First-principles data

We ran r2SCAN+U on FeF2 (space group C2/m) and found that its effective DOS N_v (T = 300 K) is 3.6e+21 cm^-3, its VB1–VB2 splitting in the spin channel of the VBM is 0.00 eV and its ΔE to VB top of opposite spin is 0.12 eV.
We ran r2SCAN+rVV10 on CaLaN (space group P3m1, No. 156) and found that its formation enthalpy is -0.96 eV/atom.
We ran r²SCAN on HfAu (space group P4/nmm) and found that its absorptive part of the interband relative permittivity at 3 eV is 22 and its absorptive part of the interband relative permittivity at 5 eV is 7.8.
When CsIn2MoF8 (space group P-1, No. 2) is calculated with r2SCAN+U, the mean Cs Bader volume is 37.4 Å3, the mean In Bader volume is 18.4 Å3, the mean Mo Bader volume is 12.8 Å3 and the mean F Bader volume is 16.4 Å3.
When ErIrSn (space group P-62m, No. 189) is calculated with r²SCAN, the density of states at the Fermi energy is 0.60 per eV per atom.
We ran HSE06 on Ba4Hf3S10 (space group I4/mmm, No. 139) and found that its calculated bandgap energy is 1.44 eV.
When K4AgCu3F12 (space group I4/mmm, No. 139) is calculated with r2SCAN+U, the mean atomic volume is 14.0 Å^3/atom.
When Sr3Au4Sb4 (space group Immm, No. 71) is calculated with r2SCAN+rVV10, the average imaginary part of the interband relative permittivity (800–2500 nm) is 22.
When Ba2RhPdZn6 (space group Fm-3m) is calculated with r²SCAN, the mean atoms-in-molecules (AIM) charge on Ba is 1.27 e, the mean atoms-in-molecules (AIM) charge on Rh is -1.11 e, the mean atoms-in-molecules (AIM) charge on Pd is -1.08 e and the mean atoms-in-molecules (AIM) charge on Zn is -0.06 e.
We ran r²SCAN on NaFeAs (space group P4/nmm) and found that its bulk modulus B_0 is 47 GPa. In experiments on it, the bulk modulus is 52.3 GPa (powder, synchrotron X-ray diffraction below 2.1 GPa).
When Na4Ru(NO2)6·H2O (space group C2/c, No. 15) is calculated with r2SCAN + SOC, the spin-splitting energy ΔE (VB) is 0.00 meV, the valence-band spin-splitting coefficient α is 0.00 eV Å, the magnitude of the conduction-band spin splitting is 0.00 meV and the coefficient α of the linear-in-k spin splitting in the conduction band is 0.00 eV Å.
When BaAg2GaTe4 (space group I-42m, No. 121) is calculated with r2SCAN+rVV10, the real permittivity ε′ at 633 nm is 8.6 and the imaginary part of the dielectric function at 633 nm is 3.1.